First-principles data

| crystal | symmetry | case | theory | remark | result | experiment |
|---|---|---|---|---|---|---|
| Mo1 Nb1 Se8 W2 | P-6m2, no. 187 | Br_Se center (site 3 of 4), 1 in 24 | PBE+D3(BJ) | - | a 3.312 Å; c-axis lattice parameter 25.27 Å; ⟨d_NN⟩ (dopant site, 3-fold coordination) 2.630 Å; volume change per atom -0.531 % | - |
| Ba2ZrSnO6 | P4/mmm | - | SCAN | - | calculated energy gap 2.9 eV | BaZr0.5Sn0.5O3 (alloy, Pm-3m): band gap = 4.2 eV (UV-vis diffuse reflectance at room temperature) |
| GaVC2 | R3m | W substituting for V, 1 in 7 | vdW-DF-cx | doubtful | net spin magnetisation per cell 0.003 μ_B; maximum spin magnetic moment on a single atom 0.001 μ_B | - |
| SnSi4C5 | P3m1 | As substituting for C (site 1 of 5), 1 in 20 | SevenNet-l3i5 (machine-learned potential) | - | substitution energy E_sub 1.0 eV | - |
| zinc-blende BP | - | (1 1 0) facet, 12.8 Å film | PBEsol+D3 | doubtful: it includes the strain energy of another functional's geometry | surface energy per unit area 2.5 J/m^2 | - |
| 4H-SiC | P63mc | neutral Si-on-C antisite (site 2 of 2), 32-atom cell | GGA-PBEsol | - | average displacement of first-nearest-neighbor atoms away from the defect site 0.219 Å; maximum host-atom displacement 0.320 Å | - |
| ZnCd3Se4 | I-42m | sheet, 1 layer | HSE06@PBE | - | calculated energy gap 2.9 eV | - |
| La1 Ni2 Si2 | I4/mmm, no. 139 | - | GGA-PBEsol | - | a 4.076 Å; c-axis lattice parameter 9.552 Å; calculated density 6.539 g/cm^3; mean distance to the closest neighbouring atom 2.487 Å; separation of the closest pair of atoms 2.324 Å | a = 4.111, c = 9.69 Å (BaAl4 type) |
| Ag3 Cu3 Sn2 | Pmm2, no. 25 | neutral V_Sn center (site 1 of 2), under -0.75% of biaxial strain in the (100) plane (on the ordered crystal's own axes), 32-atom cell | GGA-PBE | - | average DOS within approximately ±0.4 eV of the Fermi level 0.275 states/eV per atom | - |
| Se1 Te1 W1 | Pm, no. 6 | 2D sheet, 2 layers | DFT-LDA | doubtful | average DOS within approximately ±0.2 eV of the Fermi level 0.152 states/eV per atom | - |
| Hf1 Si1 Te4 | Cmc21, no. 36 | - | vdW-DF-cx | doubtful: it includes the strain energy of another functional's geometry | ΔE_f -0.4 eV per atom | - |
| B3 AlP | - | - | HSE | - | calculated E_g (direct) 4.026 eV | smallest direct gap = 3.62 eV |
| GeSi2N4 | I-42d | neutral Si vacancy, 28-atom cell | GGA-PBEsol | - | calculated widest band gap in the vicinity of the Fermi level 2.331 eV; calculated occupied-unoccupied gap 0.000 eV | - |
| Hg2 Te3 Zn1 | Imm2, no. 44 | - | GGA-PBE | - | volume 34 Å3/atom | - |
| MgCdSSe | P3m1 | (11-20) surface, 6.3 Å film | GGA-PBE | - | ionization potential (IP) 6.1 eV | - |
| C1 Ta1 Ti1 | R3m, no. 160 | (11-20) facet, 4.6 Å film | GGA-PBE | doubtful: it includes the strain energy of another functional's geometry | surface energy per unit area 3.3 J/m^2 | - |
| C1 N1 Nb2 | Pmm2, no. 25 | neutral V_Nb center (next to 2 C and 4 N), 32-atom cell, from the pure elements | PET-OMat-S (machine-learned potential) | - | E_f 4.8 eV | - |
| Nb1 S2 | - | neutral V_Nb center in a sheet, 36-atom cell | r²SCAN | - | workfunction 6.2 eV | - |
| Si2 Sn1 | P-3m1, no. 164 | (11-20) facet, 4.1 Å film, hydrogen-capped | GGA-PBE | - | calculated E_g (direct) 1.986 eV | - |
| PtNiCu2 | Pmm2 | - | EAM (force field) | - | volume 12 Å3/atom | - |
| As6 Ga1 In5 | Pm, no. 6 | - | r²SCAN | - | calculated occupied-unoccupied gap 0.000 eV | - |
| Ge1 Pt2 Si1 | Pmn21, no. 31 | (1 0 0) facet, 7.3 Å film | DFT-LDA | - | workfunction 5.0 eV | - |
| Mo1 Te4 Ti1 | P-6m2, no. 187 | Bi_Te center (next to 3 Mo), 1 in 16 | rev-vdW-DF2 | - | a 3.651 Å; c-axis lattice parameter 13.65 Å; ⟨d_NN⟩ (dopant site, 3-fold coordination) 2.872 Å; volume change per atom -0.113 % | - |
| Al1 B2 N3 | Cmc21, no. 36 | - | GGA-PBEsol | - | volume 7 Å3/atom | - |